[DFT-r2SCAN] Ruddlesden-Popper K3Ni2F7 (remark: not the ground state): unit-cell parameter a = 4.009 Å, c lattice constant = 21.00 Å; vs experimental value: a = 4.015, c = 21.073 Å (Sr3Ti2O7 type)
[vdW-DF] ScAl2GaO6 (R3): cell volume per atom = 10.2 Å3/atom
[DFT-HSE06] K2HgSeTe (P21/m), S_Se defect, 1/6 substitution: computed width of the largest electronic gap close to E_F = 1.530 eV, computed HOMO-LUMO gap = 1.530 eV
[PET-OMat-S (machine-learned potential)] TaCoNiSi3 (R3m), Mn_Co defect, 1/4 substitution: energy of substitution = 0.87 eV
[optB88-vdW] NbWGe2Si2(100) slab (C2/m), 12.2-Å-thick slab: work function = 4.40 eV
[PET-OMat-S (machine-learned potential)] ZrVAg(100) slab (P4/nmm), 10.7-Å-thick slab: surface energy = 1.53 J/m²
[DFT-r2SCAN] Ir3PtAl4 (P4/mmm): DOS within ~0.4 eV of E_F = 0.180 states/eV per atom
[MS0] PbSbO2I (Cmcm) (remark: doubtful): direction-averaged hole mass m_h (harmonic mean) = 0.991 m_e
[AM05] alpha-GeTe (R3m), Au_Ge defect, 1/16 substitution (remark: doubtful: it includes the strain energy of another functional's geometry): energy of substitution = 1.04 eV
[N12] Fe3GeTe2 (P63/mmc): DOS within ~0.4 eV of E_F = 0.910 states/eV per atom, spin polarization near the Fermi level = -28.46 %, max. atomic spin moment m_s = 2.369 μ_B; vs experimental value: ordered moment = 1.625 μB (for Fe, saturation moment per Fe at 0 K)
[DFT-HSE06] In2Ga3PAs4 (Cm), Al substituting for In (next to 3 As and 1 P), 1 in 6 (remark: doubtful: it includes the strain energy of another functional's geometry): energy of substitution = -0.64 eV
[DFT-r2SCAN] AgNiS2(11-20) slab (P63/mmc), 8.3-Å-thick slab: surface energy = 0.53 J/m²
[PBEsol+DMFT] CoCu6Al (Pmmm): maximum long-time d-shell magnetic moment in the paramagnetic phase = 0.955 μ_B, maximum instantaneous local moment of a d shell = 1.598 μ_B
[PET-MAD-S 1.6 (machine-learned potential)] PdPtSn4 (P4/mmm): arithmetic mean of the Voigt and Reuss shear moduli = 20.65 GPa, polycrystalline Young's modulus (Hill) = 57.06 GPa, mixing energy relative to PtSn2 and PdSn2 in the Fm-3m structure = 3.992 meV atom⁻¹, ν (Hill average) = 0.382, aggregate compressional wave velocity V_P = 3.392 km s⁻¹, transverse elastic wave velocity in the polycrystal = 1.484 km s⁻¹
[DFT-PBEsol] PtCu2Al2(11-20) slab (P3m1), 8.1-Å-thick slab: DOS within ~0.2 eV of E_F = 0.436 states/eV per atom
[BLYP] Hf2SnSb3 (P-4m2), neutral V_Sb defect (8-fold site), calculated in a cell of 24 atoms: DOS within ~0.4 eV of E_F = 0.443 states/eV per atom